Calculated properties

α-AlF3 [R-3c] was studied in DFT-r2SCAN, where its calculated band gap equals 8.5 eV. Measurements on it find a band gap of 11.0 eV (approximate value).
Fe3CoNi8 [Pmmm] (under biaxial strain of -3.6% in the (001) plane, other dimensions fixed) was studied in DFT-PBEsol, where its net magnetic moment equals 1.2 μB/atom.
Within HSE06@PBE, GaAl3N4 [P3m1] (-1% (0001) biaxial strain) is found to have a calculated smallest direct gap of 4.757 eV. Experiment gives Al0.75Ga0.25N (alloy, wurtzite, P63mc) a band gap of 5.25 eV (film, 300 K, deep-UV photoluminescence).
GaAlPSb [Pm] was studied in DFT-PBE (remark: doubtful: the gap is so narrow that the bands may be inverted), where its hole mass (harmonic mean over directions) equals 0.129 m_e.
Within PW91, CsMn2P2 [I4/mmm] (+0.8% (001) biaxial strain) is found to have a volume of 22 Å³/atom. In experiments on unstrained CsMn2P2 (I4/mmm), the volume is 23.87 Å³/atom (diffraction).
SiBr4 [P21/c] (+1.5% uniaxial strain along [001]) was studied in r²SCAN+D3(BJ), where its hole mass (harmonic mean over directions) equals 2.334 m_e.
LaFe2P2 [I4/mmm] (at 2.5 GPa) was studied in DFT-PBEsol, where its volume equals 15 Å³/atom.
Within DFT-HSE06, SnSi11 [R3] (+1.5% (0001) biaxial strain) is found to have a calculated band gap of 0.9 eV.
Within DFT-PBE, TaNbN2 [Cm] is found to have a volume of 11 Å³/atom.
Within PET-OMat-S (machine-learned potential), Hf5NbN6 [C2/m] (+1.5% biaxial strain in the (001) plane, other dimensions held) is found to have an energy relative to the unstrained cell of 9.483 meV/atom and a mean in-plane stress, positive in tension of 8.432 GPa.
ScCu2GaO4 [P312] was studied in SevenNet-0 (machine-learned potential), where its formation energy equals -1.9 eV/atom.
AlBNP [R3m] was studied in PBE+SOC, where its calculated band gap equals 0.8 eV.
Within DFT (LDA), SnGe3Se4 [Pm] (remark: doubtful: it includes the strain energy of another functional's geometry) is found to have a formation energy of -0.3 eV/atom.
Within PBE+D4, Ga2PAs [P-4m2] is found to have a volume of 21 Å³/atom.
Cd2Zn3S3Se2 [R3m] (-3% [0001] uniaxial strain) was studied in DFT-PBEsol, where its volume equals 22 Å³/atom.
CuGaSe2 (copper gallium selenide) [P4/mmm] (+1.5% [001] uniaxial strain) was studied in DFT-PBE, where its density of states within about 0.2 eV of the Fermi level equals 0.409 states/eV per atom and its mean Fermi velocity equals 7.434 10⁵ m/s.